At the HSE06@PBE level, the Ge4Si(001) surface (space group C2/m, no. 12) (H-terminated 5.5 Å slab) shows an ionization energy of 5.58 eV.
According to DFT (LDA), a two-dimensional crystal of CdI2-type HfS2 (4-layer-thick film) has an ionization energy of 6.57 eV.
According to DFT (LDA), a two-dimensional crystal of SeTeW (space group R3m, no. 160) (1 layer thick) (remark: doubtful) has an ionization energy of 5.57 eV.
According to rev-vdW-DF2, a sheet of 3R-MoSe2 (space group R3m) (4 layers) (remark: doubtful) has an ionization energy of 4.91 eV.
According to DFT (LDA), a sheet of Ga2SeS (space group P3m1) (2 layers) (remark: doubtful) has an ionization energy of 5.42 eV.
At the vdW-DF2 level, the O4TiV(010) surface (space group Cmmm, no. 65) (6.6 Å thick film) shows an ionization energy of 5.67 eV.
According to HSEsol, the AlAs3GaIn(100) surface (space group Imm2, no. 44) (8.2 Å thick film) has an ionization energy of 5.48 eV.
According to HSE06@PBE, the GeSeSn2Te2(11-20) surface (space group P3m1, no. 156) (6.5 Å thick film) has an ionization energy of 4.90 eV.
According to LAK, the AsIn3Sb2(100) surface (space group I-4m2, no. 119) (9.2 Å thick film) has an ionization energy of 4.81 eV.
According to PBE+D3(BJ), a two-dimensional crystal of Bi2MnTe4 (space group R-3m, no. 166) (1 layer thick) has an ionization energy of 4.67 eV.
According to DFT-PBE, a sheet of 3R-WS2 (space group R3m) (1 layer) has an ionization energy of 5.73 eV. In the lab, WS2 (R3m) shows an ionisation energy of 5.74 eV (film, 1 layer).
According to WC, a (001)-oriented slab of Na3PS4 (around 14 Å in thickness, indices relative to the ordered structure's axes, outermost S exchanged for Te) has an ionization energy of 5.62 eV.
According to DFT-HSE06, a sheet of Sb2Te3 (space group R-3m) (1 layer) has an ionization energy of 5.09 eV.
According to HSE06@PBE, the Li2NbO6Ta(010) surface (space group Amm2, no. 38) (13.1 Å thick film) has an ionization energy of 8.88 eV.
According to HSEsol, the wurtzite CSi(10-10) surface (H-terminated 13.4 Å slab) has an ionization energy of 5.58 eV.
At the DFT-PBE level, the LuNbO4(001) surface (space group P2/c, no. 13) (5.2 Å thick film) shows an ionization energy of 7.37 eV.